{"formula": "hexagonal Ni7Al2Ge2", "sg": "P-6m2", "xc": "PET-OMat-S (machine-learned potential)", "Hill-averaged shear modulus GH [GPa]": 56.12, "VRH Young's modulus [GPa]": 150.6, "elastic constant C11 [GPa]": 264.7, "elastic constant C12 [GPa]": 158.2, "elastic constant C13 [GPa]": 75.89, "elastic constant C33 [GPa]": 280.3}
{"formula": "rhombohedral NiBrI", "sg": "R3m", "case": "-1% (0001) biaxial strain", "xc": "rev-vdW-DF2", "unit-cell parameter a [Å]": 3.759, "cell parameter along the c axis [Å]": 18.47, "density [g/cm^3]": 5.851, "mean nearest-neighbor separation [Å]": 2.607, "minimum first-shell coordination distance d_min of Ni [Å]": 2.577, "largest Ni–ligand distance in the first coordination shell [Å]": 2.665}
{"formula": "cubic Sr2NiMoSe6", "sg": "Fm-3m", "xc": "RPBE", "remark": "doubtful: it includes the strain energy of another functional's geometry", "E_f [eV atom⁻¹]": -0.65}
{"formula": "TiZr2TaSi4", "sg": "Pmm2", "xc": "DFT-PBEsol", "electronic DOS in a window of about ±0.2 eV centered on the Fermi energy [states/eV per atom]": 0.437}
{"formula": "tetragonal Zn2PCl", "sg": "P-4m2", "case": "at the lattice parameters of Ni2PCl", "xc": "DFT-PBE", "electronic DOS in a window of about ±0.2 eV centered on the Fermi energy [states/eV per atom]": 0.332}
{"formula": "rhombohedral CdZn2In2O6", "sg": "R3m", "xc": "HSE03", "calculated minimum direct band gap [eV]": 1.504}
{"formula": "hexagonal Ta6AlSiC4", "sg": "P-6m2", "xc": "PET-OMat-S (machine-learned potential)", "elastic constant C44 [GPa]": 175.1}
{"formula": "Ge7C", "sg": "P3m1", "xc": "DFT-r2SCAN", "unit-cell parameter a [Å]": 3.826, "cell parameter along the c axis [Å]": 12.69, "density [g/cm^3]": 5.372, "mean nearest-neighbor separation [Å]": 2.282}
{"formula": "ZrVN2", "sg": "P4/mmm", "xc": "DFT-r2SCAN", "remark": "doubtful", "E_f [eV atom⁻¹]": -1.57}
{"formula": "orthorhombic Rb2SrSnIBr5", "sg": "Pmmm", "xc": "PET-OMat-S+D3(BJ) (machine-learned potential)", "E_f [eV atom⁻¹]": -1.74}
{"formula": "hexagonal Zr3C2", "sg": "P63/mmc", "xc": "DFT (LDA)", "remark": "doubtful: it includes the strain energy of another functional's geometry", "E_f [eV atom⁻¹]": -0.75}
{"formula": "trigonal WV3Se2Te6", "sg": "P3m1", "xc": "revPBE", "remark": "doubtful: it includes the strain energy of another functional's geometry", "E_f [eV atom⁻¹]": -0.27}
{"formula": "InN", "xc": "DFT-PBEsol", "remark": "without LO-TO splitting", "highest phonon wavenumber at q = 0 (without LO–TO splitting) [cm^-1]": 562, "expt.": "InN (F-43m): highest zone-centre phonon = 457 cm⁻¹ (film, Raman scattering)"}
{"formula": "NbWTi2O8", "sg": "Pm", "case": "-0.5% biaxial strain in the (001) plane", "xc": "DFT-r2SCAN", "unit-cell parameter a [Å]": 4.740, "unit cell dimension b [Å]": 2.885, "cell parameter along the c axis [Å]": 9.580, "density [g/cm^3]": 6.344, "mean nearest-neighbor separation [Å]": 1.948, "minimum first-shell coordination distance d_min of W [Å]": 1.930}
{"formula": "tetragonal Cd3Hg2Se5", "sg": "I-4m2", "case": "-1.2% (110) biaxial strain", "xc": "PET-OMat-S (machine-learned potential)", "energy difference ΔE with respect to the unstrained lattice [meV/atom]": 1.163, "mean biaxial stress (tension positive) [GPa]": -0.503}
{"formula": "cubic NbW7", "sg": "Im-3m", "xc": "DFT-PBE", "electronic DOS in a window of about ±0.2 eV centered on the Fermi energy [states/eV per atom]": 0.440}
{"formula": "rhombohedral Al4PAs3", "sg": "R3m", "xc": "DFT-PBEsol", "cell volume per atom [Å³/atom]": 22.3}
{"formula": "orthorhombic Ti2N2O", "sg": "Cmc21", "xc": "DFT-PBE", "calculated band-gap energy [eV]": 2.14}
{"formula": "tetragonal SrRuO3", "sg": "I4/mcm", "case": "-1% (001) biaxial strain", "xc": "DFT-r2SCAN", "strain component in the direction normal to (001) [%]": 0.830}
{"formula": "hexagonal SiGe", "sg": "P63mc", "case": "initialized in the P63mc phase", "xc": "PET-MAD-S 1.6 (machine-learned potential)", "bulk elastic modulus [GPa]": 78}
{"formula": "rhombohedral GaTe", "sg": "R3m", "xc": "r²SCAN+D3(BJ)", "calculated minimum direct band gap [eV]": 0.869, "expt.": "GaTe (P63/mmc): smallest direct gap = 1.45 eV (film, optical transmission)"}
{"formula": "orthorhombic Fe4Co2PtNi", "sg": "Amm2", "case": "ε_[100] = -1.2%, uniaxial", "xc": "PET-OMat-S (machine-learned potential)", "remark": "doubtful: it relaxed to a cell whose proportions differ from the given one's by over 8%", "cell volume per atom [Å³/atom]": 12.1}
{"formula": "tetragonal Cs2Pb2Cl3I3", "sg": "P-4m2", "xc": "DFT-r2SCAN", "hole effective mass (harmonic mean over directions) [m0]": 0.181}
{"formula": "trigonal MgGeN2", "sg": "P3m1", "xc": "PBE+D3(BJ)", "cell volume per atom [Å³/atom]": 12.0}
{"formula": "GaSe", "case": "2D sheet, both in-plane lattice constants changed by +2.4%", "xc": "MACE-MPA-0+D3(BJ) (machine-learned potential)", "remark": "without LO-TO splitting", "highest phonon wavenumber at q = 0 (without LO–TO splitting) [cm^-1]": 279}
{"formula": "Mg2SnPI3", "sg": "P4/mmm", "xc": "SevenNet-l3i5 (machine-learned potential)", "elastic constant C44 [GPa]": 19.10}
{"formula": "orthorhombic GaAl2AsSb2", "sg": "Imm2", "case": "4.5 GPa", "xc": "DFT-PBEsol", "remark": "without LO-TO splitting", "highest phonon wavenumber at q = 0 (without LO–TO splitting) [cm^-1]": 380}
{"formula": "NaAlSi", "sg": "P4/nmm", "case": "+1.5% uniaxial strain along [001]", "xc": "PET-MAD-S 1.6 (machine-learned potential)", "cell volume per atom [Å³/atom]": 20.8, "expt.": "unstrained NaAlSi (P4/nmm): volume = 21.03 Å³/atom (diffraction)"}
{"formula": "CdHgTe2", "sg": "R-3m", "xc": "PET-MAD-S 1.6 (machine-learned potential)", "cell volume per atom [Å³/atom]": 28.4}
{"formula": "trigonal In2PAs", "sg": "P3m1", "xc": "r²SCAN+D4", "remark": "without LO-TO splitting", "highest phonon wavenumber at q = 0 (without LO–TO splitting) [cm^-1]": 309}
{"formula": "InVP2I2", "sg": "P-6m2", "case": "-0.5% biaxial strain in the (0001) plane", "xc": "PBE+D3(BJ)", "cell volume per atom [Å³/atom]": 24.9}
{"formula": "Cd2ZnSTe2", "sg": "P3m1", "xc": "MACE-MPA-0+D3(BJ) (machine-learned potential)", "Hill-averaged shear modulus GH [GPa]": 10.14, "VRH Young's modulus [GPa]": 28.10, "elastic constant C11 [GPa]": 53.94, "elastic constant C12 [GPa]": 35.39, "elastic constant C13 [GPa]": 27.51, "elastic constant C33 [GPa]": 82.55}